Calculated properties

Task: estimate the PET-OMat-S (machine-learned potential) result for Na2SnBrI3 (I4mm).
Answer: cell volume per atom 44.7 Å³ per atom

In the lab, MnCo2Ge (Fm-3m) shows an ordered moment of 3.25 μB (for Mn, XMCD).
Q: What does PBEsol+SOC give for MnCo2Ge (Fm-3m)?
A: The density of electronic states g(E) within roughly 0.2 eV on either side of the Fermi level is 0.312 states/eV per atom, the largest atomic spin magnetic moment is 2.993 μB and the maximum absolute site-resolved orbital moment m_orb is 0.028 μB.

Task: estimate the r²SCAN result for La₂FeNiO₆ (R-3, no. 148) (remark: doubtful).
Answer: density of electronic states g(E) within roughly 0.2 eV on either side of the Fermi level 0.472 states/eV per atom, near-EF spin polarization -99.89 % and largest atomic spin magnetic moment 2.102 μB

Task: estimate the r²SCAN result for PbSnZnSe3 (Imm2).
Answer: ΔEf -0.49 eV atom⁻¹

Q: What does r2SCAN+rVV10 give for GePb₈C₃ (P3m1, no. 156) (-1% biaxial strain in the (0001) plane)?
A: The density of electronic states g(E) within roughly 0.4 eV on either side of the Fermi level is 0.419 states/eV per atom and the average in-plane normal stress (+ tensile, − compressive) is -0.980 GPa.

Q: What does HSE06+D3 give for C₁₀H₈N₆ (P2₁, no. 4) (at 0.5 GPa)?
A: The effective mass of electrons is 3.49 mₑ.

Q: What does GGA-PBEsol give for ordered Hf₀.₅Ti₀.₅Cr₂ (Pmma, no. 51)?
A: The cell volume per atom is 13.7 Å³ per atom.

Q: What does SCAN give for Mn₆BSi₂ (P-62m, no. 189) (spins ferromagnetic)?
A: The magnetic moment is 1.96 μB/atom.

Q: What does r²SCAN give for AgCu₂In₅ (Cm, no. 8) (-0.8% biaxial strain in the (001) plane)?
A: The calculated E_gap is 0.00 eV.

Task: estimate the GGA-PBEsol result for Na₂ZnSnSe₄ (I-42m, no. 121).
Answer: ρ_calc 4.836 g/cm3, mean NN distance 2.681 Å, lattice parameter a 7.590 Å, lattice parameter c 6.509 Å and average distance from the Na site to its 10 nearest neighbors 3.233 Å

Task: estimate the GGA-PBEsol result for Fe₃Au₅ (P2/m, no. 10) (on the lattice of Fe3Ir5) (remark: doubtful).
Answer: magnetic moment 0.00 μB/atom

Task: estimate the PET-OMAD-S (machine-learned potential) result for HfZrInAl (P4mm).
Answer: K0 106 GPa

Q: What does LAK give for NaGaHfTe4 (Cm) (remark: doubtful: it includes the strain energy of another functional's geometry)?
A: The ΔEf is -0.65 eV atom⁻¹.

Q: What does r²SCAN give for ZnHgSb (P6₃mc, no. 186) (remark: doubtful: it includes the strain energy of another functional's geometry)?
A: The ΔEf is 0.18 eV atom⁻¹.

Q: What does GGA-PBEsol give for a sheet of ScAlCl6 (+3% biaxial strain in its plane) (remark: doubtful)?
A: The hole eff. mass (directional harmonic avg.) is 2.393 mₑ.

Q: What does WC give for Nb3Ru (Pm-3n)?
A: The density of electronic states g(E) within roughly 0.2 eV on either side of the Fermi level is 0.731 states/eV per atom.